Calculated properties

With MS2, we obtain for AsCoO3 (space group R3c) (remark: doubtful: it includes the strain energy of another functional's geometry) a ΔEf of -1.24 eV per atom.
With GGA-PBE, we obtain for CSnTi2 MAX phase (+2.25% [0001]/[1-100] shear strain) a density of states within about 0.2 eV of the Fermi energy of 0.475 states/eV per atom, a total energy per atom referenced to zero strain of 2.202 meV atom⁻¹ and a σ_shear of 2.105 GPa.
With GGA-PBEsol, we obtain for Ge2PbSi (space group P-4m2) (ε = -3% along [110], all other strain components zero) a mean nearest-neighbour distance of 2.495 angstrom, a d_min(Ge–first shell) of 2.419 angstrom and a longest Ge–neighbour distance in the first coordination sphere of 2.666 angstrom.
Calculations on MoO9Re2 (space group P4/mmm) ((100) in-plane biaxial strain of +1%) with GGA-PBEsol yield a lattice parameter c of 11.44 angstrom, a density of 6.193 g cm⁻³, a mean nearest-neighbour distance of 1.887 angstrom, a d_min(Mo–first shell) of 1.883 angstrom, a longest Mo–neighbour distance in the first coordination sphere of 1.942 angstrom and a lattice strain perpendicular to the (100) planes of -0.167 %.
Calculations on zinc-blende GeSn ((001) in-plane biaxial strain of +1.5%) with LDA yield a density of states within about 0.2 eV of the Fermi energy of 0.026 states/eV per atom, a total energy per atom referenced to zero strain of 3.704 meV atom⁻¹ and an avg. in-plane stress (+ = tension) of 1.375 GPa.
Calculations on AlIn2O6Sc (space group R3) ((10-10) in-plane biaxial strain of +2.4%) with B3LYP yield a calculated Eg^dir of 4.358 eV.
With PET-MAD-S 1.6+D3(BJ) (machine-learned potential), we obtain for F12KLiSb2 (space group R-3m) a mean atomic volume of 17.9 Å^3/atom.
Calculations on N3Sc2Y (space group I4/mmm) (+2.4% biaxial strain in (001), no Poisson relaxation) with PET-OMat-S (machine-learned potential) (remark: without LO-TO splitting) yield a highest-frequency Γ mode without LO–TO splitting of 563 cm^-1.
Calculations on brannerite-type thorium titanate (+2% uniaxial strain parallel to [001]) with GGA-PBEsol yield a mean atomic volume of 12.8 Å^3/atom. When unstrained ThTi2O6 (C2/m) is measured, the volume is 12.86 Å³/atom (diffraction).
Calculations on Eu3Si6Tl4 (space group P-3m1) with PBE+U yield a maximum site-projected spin moment of 6.730 Bohr magnetons.
With MACE-MPA-0 (machine-learned potential), we obtain for cubic perovskite barium germanate (external pressure of 2 GPa) a mean atomic volume of 12.4 Å^3/atom.
With GGA-PBEsol, we obtain for Ta2O5 (space group Pbam) (-3% biaxial strain in the (001) plane, other dimensions held) (remark: without LO-TO splitting) a highest-frequency Γ mode without LO–TO splitting of 1036 cm^-1.
With r²SCAN, we obtain for AlN4Sc3 (space group P-43m) (+1.5% uniaxial strain parallel to [110]) a mean atomic volume of 13.5 Å^3/atom.
Calculations on O7TeZn4 (space group F-43m) with PET-MAD-S 1.6 (machine-learned potential) yield a vL (polycrystal) of 5.907 km s⁻¹, a S-wave velocity of the polycrystalline material of 2.518 km s⁻¹ and a Debye temperature (elastic) of 359.2 K.
Calculations on AgCu2In (space group F-43m) with WC yield a calculated bandgap energy of 0.00 eV.
Calculations on MoN4NbTi2 (space group P4/mmm) (external pressure of 4 GPa) with PET-OMat-S (machine-learned potential) yield a mean atomic volume of 10.0 Å^3/atom.
Calculations on O3-sodium cobalt oxide (external pressure of 20 GPa) with revPBE (remark: doubtful) yield an electron effective mass of 1.19 m_e.
Calculations on AlGeO8SiTa (space group I-4m2) (+1% biaxial strain in (001), no Poisson relaxation) with GLLB-SC yield an electron effective mass of 1.29 m_e.
With RPBE, we obtain for a sheet of Br2ClNi2P a net spin moment of 0.19 μ_B/atom.
Calculations on LiNbO3-type zinc metatitanate (space group R3c) with rigid-ion Morse (force field) yield a mean atomic volume of 10.1 Å^3/atom.
With GGA-PBEsol, we obtain for As4Ba3Sn2 (space group P21/c) (+2.4% uniaxial strain parallel to [001]) a mh* (harmonic average over directions) of 1.284 m_e.
With r²SCAN, we obtain for HfO6Pb2Ti (space group Amm2) a mh* (harmonic average over directions) of 0.577 m_e.
With WC, we obtain for TiTe (space group Fm-3m) (remark: not the ground state; doubtful: it includes the strain energy of another functional's geometry) an E − E(NiAs-type) of 311.6 meV atom⁻¹.
Calculations on BaPbTi2O6 (space group Amm2) with GGA-PBE (remark: doubtful: it includes the strain energy of another functional's geometry) yield a ΔEf of -2.66 eV per atom.
Calculations on scheelite SrWO4 (space group I41/a) (at 10 GPa) with rVV10 (remark: doubtful) yield a mh* (harmonic average over directions) of 2.221 m_e.
With GGA-PBEsol, we obtain for Br6CsPb2Rb (space group P4/mmm) a calculated Eg^dir of 1.445 eV.
Calculations on Hf5N8Si (space group R-3m) with HSE06@PBE yield a calculated Eg^dir of 2.407 eV.
With GGA-PBE, we obtain for BN2Sc (space group Pmmn) a density of states within about 0.2 eV of the Fermi energy of 0.136 states/eV per atom.
With GGA-PBEsol, we obtain for BGaPSb (space group P3m1) (+1.6% biaxial strain in (10-10), no Poisson relaxation) a calculated Eg^dir of 0.778 eV.
Calculations on MgO2Zn (space group Pm) ((010) in-plane biaxial strain of +2%) with AM05 yield an electron effective mass of 0.26 m_e.
Calculations on a sheet of MoSeTe (both in-plane lattice constants changed by +0.5%) with PET-MAD-S 1.6 (machine-learned potential) yield a frequency of the lowest Γ-point optical mode (negative values denote imaginary frequencies) of 128.1 cm^-1.
With r²SCAN, we obtain for GeO4Si (space group Cmmm) a ΔEf of -2.37 eV per atom.